First-principles data

Formula  Space group  Case  Method  Atomic volume [Å³/atom]  experimental value
Ca2AsI  R-3m  -  HSE06  31.3  volume = 31.10 Å³/atom (diffraction)
Sr3PdGe3  C2/m  -  r2SCAN+rVV10  26.2  -
rhombohedral PtTe  No. 166  -  vdW-DF-cx  22.6  volume = 22.65 Å³/atom (diffraction)
triclinic AgHg3Cd8Se12  No. 1  -  r2SCAN+rVV10  28.3  -
tetragonal AgGa2AsSe2  No. 119  -  r2SCAN+rVV10  23.9  -
Bi3HfGe6O18  P1  -  r2SCAN  15.0  -
orthorhombic Sr23InZr4O32  No. 65  -  r2SCAN0  17.1  -
orthorhombic PdHf23N12  No. 25  no spin  r2SCAN  15.3  -
orthorhombic Ru2Rh  No. 63  -  r2SCAN  13.6  -
triclinic NiAl15Sn8O32  No. 1  -  r2SCAN  14.1  -
TiNbC  Imma  -  r2SCAN  13.6  -
orthorhombic Ti5Co2Zn4  No. 55  -  r2SCAN  14.4  -
tetragonal Ta3Se2  No. 139  -  rev-vdW-DF2  19.4  -
orthorhombic La3Co2TlSn6  No. 65  -  r2SCAN+rVV10  24.6  -
SrInGeH  P3m1  -  r2SCAN  21.9  -
beta-bismuth orthotantalate  -  -  r2SCAN+rVV10  13.4  BiTaO4 (Pnna): volume = 13.72 Å³/atom (diffraction)
Pd32C  P-43m  no spin  r2SCAN  14.8  -
tetragonal calcium chromate(VI)  No. 88  -  r2SCAN  12.3  CaCrO4 (I41/amd): volume = 13.89 Å³/atom (diffraction)
cobalt(II) aluminate spinel  -  -  r2SCAN+U  9.5  -
orthorhombic HfTi2N2  No. 71  -  r2SCAN  12.3  -
triclinic Cu2ZnSiTeSe3  No. 1  -  r2SCAN  22.4  -
Ruddlesden–Popper SRO327  No. 68  -  r2SCAN  13.1  Sr3Ru2O7 (I4/mmm): volume = 12.96 Å³/atom (diffraction)
tetragonal MnNi7As2  No. 139  -  r2SCAN  12.4  -
FeSc8V7O32  P1  -  r2SCAN  10.3  -